hybrid DFT (HSE06) gives the (001) facet of PtSnS (platinum tin sulfide) (P213) (6.1 Å thin film) an electron affinity of 4.42 eV.
DFT (PBEsol) predicts that the (100) surface of Mg3Zn2O5 (C2/m) (13.0 Å film) has an electron affinity of 3.97 eV.
DFT (PBE) gives a (11-20) film of CdSiP2 (about 8 Å thick (on the ordered crystal's own axes), with As for the outermost P) an electron affinity of 4.50 eV.
PBE+U predicts that the (110) anatase titanium(IV) oxide surface (6.7 Å thin film) has an electron affinity of 3.93 eV. Measurements on TiO2 (anatase, I41/amd) find an electron affinity of 4.1 eV (conduction band minimum relative to vacuum).
WC predicts that the (11-20) CdSiN2 surface (R3m) (9.4 Å thin film) has an electron affinity of 4.53 eV.
DFT (PBEsol) predicts that the (10-10) InGaO3 II surface (5.8 Å thin film) has an electron affinity of 5.02 eV.
PBEsol+D3(BJ) predicts that the (110) facet of LiI (lithium iodide) (Fm-3m) (10.6 Å thin film) has an electron affinity of 2.02 eV. In experiments on LiI (Fm-3m), the electron affinity is 1.4 eV.
DFT (PBE) gives the (010) surface of monoclinic ZrO2 (P21/c) (5.2 Å film) an electron affinity of 1.73 eV. Experiment gives ZrO2 (phase not stated) an electron affinity of 2.4 eV.
DFT-LDA predicts that a two-dimensional structure of alpha-germanium(II) selenide (Pnma) (thickness of 4 layers) has an electron affinity of 4.03 eV. When GeSe (Pnma) is measured, the electron affinity is 4.27 eV (ionisation energy less the band gap).
optB88-vdW gives the (11-20) facet of BaHfN2 (barium hafnium nitride) (R3m) (9.1 Å thin film) an electron affinity of 2.00 eV.
DFT-LDA gives the (11-20) facet of GaAlO3 (gallium aluminum oxide) (R-3) (4.9 Å thin film) an electron affinity of 5.06 eV.
rev-vdW-DF2 gives a two-dimensional structure of 2H-tungsten(IV) telluride (thickness of 3 layers) an electron affinity of 3.92 eV.